Within isotropic Eliashberg theory in r²SCAN, ErSrS$_2$ (No. 166) is found to have a superconducting T$_c$ within the isotropic approximation to Eliashberg theory of 0.0 K.
Within GGA-PBEsol, Zr3AlC3 (P63/mmc) is found to have a total magnetic moment per atom of 0.00 μB/atom.
Within r²SCAN, the (001) surface of FeAsSe (No. 14) (treated as non-magnetic) is found to have an E$_{surf}$ of 1.01 J m-2.
SnSrSe$_2$ (No. 15) was studied in r²SCAN+rVV10, where its calculated direct gap E$_g$^dir equals 1.01 eV.
The (20$\bar{1}$) surface of LaTl$_3$S$_3$ (No. 11) was studied in r²SCAN+rVV10, where its E$_{surf}$ equals 0.25 J m-2.
The (100) surface of InCuP$_4$ (No. 22) was studied in r²SCAN, where its E$_{surf}$ equals 0.61 J m-2.
IrBiSe$_3$ (No. 62) was studied in r²SCAN+rVV10, where its total magnetic moment per atom equals 0.00 μB/atom.
Ca7Sn2Bi2 (R-3m) (temperature: 300) was studied in derived from AMSET without the carriers' screening of phonons (r²SCAN's bands fitted to HSE06's, with spin-orbit coupling), and from the phonons' Boltzmann equation (r²SCAN), where its figure of merit zT at 900 K and optimal hole doping, with κ$_l$ scaled from its 300 K value equals 0.47.
Within r²SCAN+DMFT at 600 K with no U on the anions, paramagnetic, at long wavelengths, Co2AlRh3S8 (P4332) is found to have a long-wavelength refractive index from DMFT of 3.57.
TaTiB$_2$ (No. 26) was studied in r²SCAN, where its G equals 216 GPa and its Young's modulus equals 506 GPa.
Within r²SCAN+D4, Hf$_3$TeSe$_5$ (No. 157) is found to have a static relative permittivity of 32.1.
Within GGA-PBEsol, ScSiSe (No. 129) is found to have a compression modulus of 93 GPa.
Ag (No. 58) was studied in r²SCAN, where its average volume per atom equals 17.4 Å³ per atom. When Ag (Fm-3m) is measured, the volume is 17.05 Å³/atom (293 K, diffraction).
Within r²SCAN, PdSiO$_2$ (No. 194) is found to have an average volume per atom of 13.4 Å³ per atom.
OsPTe (No. 14) was studied in r²SCAN+rVV10, where its compression modulus equals 166 GPa.
Within Meep, on r²SCAN, Hg$_3$Ho (No. 194) is found to have an extinction ratio of the wire grid at 248 nm of 18.7 dB and a wire grid polarizer transmission (248 nm) of 44 %.
Within r²SCAN+U, VB$_2$O$_4$ (No. 15) is found to have a G of 132 GPa and a Young's modulus of 325 GPa.
Within r²SCAN+U, Cr$_2$Ba$_3$O$_8$ (No. 15) is found to have a compression modulus of 78 GPa.
Within r²SCAN, Zn$_2$Si$_5$O$_{12}$ (No. 4) is found to have an average volume per atom of 13.6 Å³ per atom.
WTaLiO$_6$ (No. 146) was studied in r²SCAN, where its total magnetic moment per atom equals 0.00 μB/atom.
Within r²SCAN, NaLaSn$_2$P$_4$Se$_6$S$_6$ (No. 1) is found to have a compression modulus of 23 GPa.
Ca$_3$KN$_{12}$ (No. 191) was studied in r²SCAN, intrinsic part, bands filled at 300 K, where its intrinsic spin Hall conductivity calculated with r²SCAN equals 2 ħ/e S/cm and its collinear spin Hall conductivity from r2SCAN with spins parallel to the spin current equals 2 ħ/e S/cm.
Within Meep, on r²SCAN, Sc6Sn2O (P-3m1) is found to have an extinction ratio of the wire grid at 365 nm of 23.9 dB and a wire grid polarizer transmission (365 nm) of 66 %.
Within r²SCAN, ZrGeO$_4$ (No. 88) (temperature: 300) is found to have a lattice thermal conductivity along the c axis at 300 K (BTE, r2SCAN) of 9.58 W/(m K).
ThTe$_2$O$_6$ (No. 14) (start: HSE06) was studied in G0W0@HSE06 with spin-orbit coupling, where its calculated band gap E$_g$ equals 5.92 eV.
The (0001) surface of Ag$_4$Cs$_7$ (No. 164) was studied in r²SCAN, where its E$_{surf}$ equals 0.05 J m-2.
Within HSE, InAgTe$_2$ (No. 33) is found to have a calculated direct gap E$_g$^dir of 1.07 eV. In experiments on InAgTe2 (I-42d), the smallest direct gap is 1.12 eV (300 K, absorption).
TiFe$_2$MnO$_6$ (No. 146) was studied in r²SCANh, where its largest local moment equals 3.96 μB, its J$_s$ equals 0.57 T and its lowest energy among non-FM spin configurations, referenced to FM equals -163 meV per magnetic atom.
Within G0W0@r²SCAN, before the exciton, cristobalite-like GeSe$_2$ (No. 122) is found to have a calculated QP gap E$_g$ (G₀W₀, no e–h interaction) of 2.77 eV.
Within r²SCAN, WLuB$_4$ (No. 55) (temperature: 300) is found to have a lattice thermal conductivity along the c axis at 300 K (BTE, r2SCAN) of 40.51 W/(m K).
Within r²SCAN+rVV10, VC (No. 194) is found to have a G of 236 GPa and a Young's modulus of 569 GPa. Experiment gives VC (Fm-3m) a shear modulus of 157 GPa (298 K). Experiment gives VC (cubic, Fm-3m) a Young's modulus of 430 GPa.
Within HSEsol, Ga$_2$BeO$_4$ (No. 62) is found to have an average volume per atom of 10.8 Å³ per atom.